formula; space group; system; method; remark; result; experiment
trigonal BiIS; P3m1, trigonal; -; HSE06+D3; -; theoretical smallest direct gap 2.708 eV; BiIS (Pnma): smallest direct gap 1.63 eV (room-temperature photoluminescence peak)
monoclinic BeCd3SeTe3; Cm, monoclinic; -; r²SCAN; -; "density 5.559 g/cm³; mean distance to the nearest neighbour 2.577 Å; lattice constant a 16.16 Å; lattice constant b 4.395 Å; lattice constant c 7.633 Å; β of the conventional cell 117.1 °"; -
tetragonal LiNaO4Te; I-4, tetragonal; [110] axis strained uniaxially by +1.6%; GGA-PBEsol; -; theoretical band gap 2.80 eV; -
monoclinic ordered YHf0.75Zr0.25Sb; C2/m, monoclinic; -; r²SCAN+rVV10; -; "density of states within about 0.4 eV of the Fermi level 0.880 states/eV per atom; energy of mixing from YZrSb and YHfSb in the I4/mmm structure -0.384 meV/atom"; -
orthorhombic SiS2; Ibam; +1.5% uniaxial strain along [100]; TASK; -; theoretical smallest direct gap 4.635 eV; -
orthorhombic AsCa4NTe; Cmcm, orthorhombic; -; GGA-PBEsol; -; lowest optical phonon at the zone centre (negative if imaginary) 48.59 cm⁻¹; -
hexagonal ordered Na0.5Li0.5Se; P-6m2, hexagonal; -; TPSS; -; volume 22.8 Å³/atom; -
tetragonal ordered Mg0.5Cd0.5Se; P4/mmm, tetragonal; -; GGA-PBEsol; without LO-TO splitting; top optical phonon 181 cm-1; -
rhombohedral HfO3Zn; R-3, rhombohedral; -; WC; -; volume 11.5 Å³/atom; -
TiPH; F-43m; -; HSE; -; "density of states within about 0.2 eV of the Fermi level 0.384 states/eV per atom; mean Fermi velocity 2.271 10⁵ m/s"; -
rhombohedral CCdN2; R-3m, rhombohedral; biaxially strained by +3% in the (11-20) plane; GGA-PBEsol; without LO-TO splitting; top optical phonon 2014 cm-1; -
tetragonal AlAs2B; P-4m2, tetragonal; -; HSE; -; theoretical band gap 1.39 eV; -
triclinic Hf2S3Se3Ti; P1, triclinic; -; LDA; -; theoretical smallest direct gap 0.706 eV; -
Ti2ZnGa; I4/mmm; -; GGA-PBEsol; -; "density of states within about 0.2 eV of the Fermi level 0.882 states/eV per atom; mean Fermi velocity 3.122 10⁵ m/s; shear modulus (Hill average) 59.31 GPa; Young's modulus (Hill average) 154.0 GPa; elastic constant C11 189.3 GPa; elastic constant C12 76.87 GPa"; -
KBaRu2O6; Pmmm; -; GGA-PBEsol; -; lowest optical phonon at the zone centre (negative if imaginary) 125.2 cm⁻¹; -
tetragonal ordered BeSn0.5Si0.5P2; I-4, tetragonal; biaxially strained by +2% in the (001) plane; vdW-DF3-opt1; -; volume 18.6 Å³/atom; -